Computed values

crystal; space group; case; functional; remark; result; measured
MgInCl3; No. 221; Br_Cl center, 1 in 24; hybrid DFT (HSE06); doubtful: it includes the strain energy of another functional's geometry; substitution energy 0.50 eV; -
MgTi2C; R3m; -; DFT-PBEsol; -; electronic DOS in a window of about ±0.4 eV centered on the Fermi energy 0.746 states/eV per atom; -
Y3CuSiS7; No. 173; Cl_S center (site 1 of 3), 1 in 28; PET-OMat-S (machine-learned potential); -; substitution energy 0.02 eV; -
Ag2SnTiS4; No. 31; Li_Sn center, 1 in 4; DFT (r2SCAN); -; substitution energy -1.44 eV; -
UAu2; P6/mmm; (10-10) surface, 4.1 Å film; GAM; "not the ground state; doubtful: it includes the strain energy of another functional's geometry"; surface formation energy 0.71 J m⁻²; -
ZrSe; No. 109; -; DFT (r2SCAN); -; "cell length a 3.593 Å; c-axis length 12.49 Å; crystal density 7.014 g/cm³; mean nearest-neighbour distance 2.744 Å; average nearest-neighbor distance around Se (CN = 6) 2.747 Å"; -
Ge2PtS2Te2; No. 12; sheet, 1 layer; BEEF-vdW; -; ionization potential (IP) 6.09 eV; -
In5GaP4Sb2; No. 8; -; MACE-MPA-0 (machine-learned potential); -; average volume per atom 28.5 Å3/atom; -
Zr3TiC2Sn2; P3m1; neutral Zr vacancy (site 2 of 3), 32-atom cell; vdW-DF3-opt1; -; electronic DOS in a window of about ±0.4 eV centered on the Fermi energy 0.377 states/eV per atom; -
KNO2 (010); No. 14; 4.8 Å film; DFT (r2SCAN); -; calculated minimum direct band gap 3.147 eV; -
Ga3AlP4; No. 24; Si_P center (next to 1 Al and 3 Ga), 1 in 16; hybrid DFT (HSE06); doubtful: the cell isn't fully relaxed; "calculated largest eigenvalue gap in the neighborhood of the Fermi level 1.736 eV; calculated ε(lowest unoccupied) − ε(highest occupied) 0.000 eV"; -
Bi2Se2Te; No. 160; -; r2SCAN+D4; -; average volume per atom 31.2 Å3/atom; Bi2Se2Te (R-3m): volume = 29.43 Å³/atom (diffraction)